Simulation summary

monoclinic Li2CO3, under biaxial strain of +1.6% in the (001) plane | rev-vdW-DF2 | theoretical band gap 4.99 eV; vs measured: unstrained Li2CO3 (C2/c): optical gap 7.5 eV (roughly, between 7.1 and 7.6 eV by the onset's assumed shape, at 295 K, by reflection electron energy loss spectroscopy)
cubic Rb2S, under biaxial strain of -3% in the (001) plane | GGA-PBE | static dielectric constant 6.1
fluorite-type PbF2, ε_biax = +2.4% in the (001) plane, all other strains zero | GGA-PBE | mean distance to the nearest neighbour 2.637 Å | shortest distance from Pb to its first shell of neighbours 2.637 Å | longest distance from Pb to its first shell of neighbours 2.637 Å
Ca2 Hg1 Sb1 (Fm-3m, #225) | GGA-PBEsol | lowest optical phonon at the zone centre (negative if imaginary) 71.48 cm⁻¹